Pb3HfTi2O9 in P4mm; LAK; formation enthalpy: -2.76 eV/atom
BiPS4 in I-4, on the lattice of InPS4; DFT (LDA); mean nearest-neighbour distance: 2.145 Å; mean bond length between the Bi site and its 4 nearest neighbours: 2.690 Å
AgAsSe2 in R-3m, No. 166, under 2 GPa pressure; r2SCAN+D3(BJ); electronic density of states near the Fermi level (within about 0.2 eV): 0.074 states/eV per atom
PbGe3S4 in Pm, No. 6, with the lattice vectors of PbGe3Se4; HSE06@PBE; calculated bandgap energy: 1.91 eV
YInN2 in I41/amd, No. 141; SevenNet-l3i5 (machine-learned potential); Voigt–Reuss–Hill shear modulus: 79.68 GPa; Hill-averaged Young's modulus: 201.8 GPa; c11: 222.3 GPa; c12: 81.66 GPa; c13: 100.9 GPa; c33: 302.2 GPa
FeCdO4 in Imma, No. 74, under 9 GPa pressure; PET-OMat-S (machine-learned potential); atomic volume: 12.8 A^3/atom
Li2ZrWO6 in R3, No. 146; DFT-PBEsol (remark: doubtful: it includes the strain energy of another functional's geometry); formation enthalpy: -2.62 eV/atom
HfZr2TiN4 in Pmm2, No. 25, -1.5% (001) biaxial strain; DFT-PBEsol; atomic volume: 10.9 A^3/atom
Li4AsH in I41/a, No. 88, -0.75% uniaxial deformation along [001]; r2SCAN+D3(BJ)-ATM; static dielectric constant: 19.1
Pt2AgZn in Pmmm, No. 47, +1% (100) biaxial strain; DFT-PBEsol; lowest optical phonon frequency at Γ (imaginary shown as negative): 72.63 1/cm
AgInTe2 in I-42d; DFT-PBEsol; atomic volume: 32.8 A^3/atom; vs experiment: volume 33.02 Å³/atom (diffraction)
KSbS2 in C2/c, No. 15, under +2.25% shear between [001] and [010]; DFT-r2SCAN; harmonic mean of the directional hole effective masses: 0.900 m_e; strain energy E_s: 0.259 meV per atom; shear stress component: 0.125 GPa
Nb3W3Co6Ag in Cm, No. 8; PET-OMat-S (machine-learned potential); formation enthalpy: 0.05 eV/atom
MoSSe in P63mc, No. 186, +1.6% (0001) biaxial strain; MACE-MPA-0+D3(BJ) (machine-learned potential); lowest optical phonon frequency at Γ (imaginary shown as negative): 23.48 1/cm
Mg2Zn3Se2Te3 in R3m, No. 160; DFT-HSE06; calculated lowest direct band-gap energy E_dir: 1.583 eV
Ti3Nb3C4 in P-3m1, No. 164, under 2.5 GPa pressure; DFT-r2SCAN; ΔV/V_0: -1.321 %
Cs2Cd2Cl3I3 in P-4m2, No. 115; DFT-PBE; harmonic mean of the directional hole effective masses: 0.617 m_e
NaScO2 in I41/amd, at 4.5 GPa; DFT-PBEsol; atomic volume: 10.9 A^3/atom; vs experiment: NaScO2 (R-3m) at ambient pressure: volume 11.77 Å³/atom (diffraction)
SnGeSeTe in P4mm, +3% uniaxial strain along [100]; DFT-PBEsol; strain energy E_s: 3.435 meV per atom; longitudinal stress in uniaxial tension (+) or compression (−): 1.351 GPa
PbBi2Te4, nanosheet; PET-MAD-S 1.6 (machine-learned potential); lowest optical phonon frequency at Γ (imaginary shown as negative): 25.69 1/cm
Mo2Se3Te in P-3m1, No. 164; DFT (LDA) (remark: doubtful: it includes the strain energy of another functional's geometry); energy measured from that of the P3m1 ordering with an unlike-pair fraction of 6%: 1.231 meV per atom
SrCoNO2 in P4/mmm, No. 123, +0.8% uniaxial deformation along [110]; DFT-PBEsol; mean ε_trans: -0.150 %
Sc3Ga3WO12 in R3, No. 146, with the lattice vectors of In3Ga3WO12; DFT (LDA) (remark: doubtful); CBM effective mass: 3.37 m_e
Zn2SeTe in P3m1, No. 156; revTPSS; calculated lowest direct band-gap energy E_dir: 0.751 eV; vs experiment: ZnSe0.5Te0.5 (alloy, F-43m): band gap 2.12 eV